{"formula": "Na-Au-Cd compound Na₆Au₇Cd₁₆", "sg": "Fm3̄m, cubic", "xc": "r²SCAN", "volume per atom [Å³ per atom]": 22, "experiment": "volume = 21.63 Å³/atom (293 K, diffraction)"}
{"formula": "BaYbAsCl", "sg": "R3m, rhombohedral", "xc": "r2SCAN+rVV10", "minimum ytterbium–arsenic bond distance d_min [angstrom]": 2.88, "minimum ytterbium–chlorine bond distance d_min [angstrom]": 3.08, "minimum barium–arsenic bond distance d_min [angstrom]": 3.18}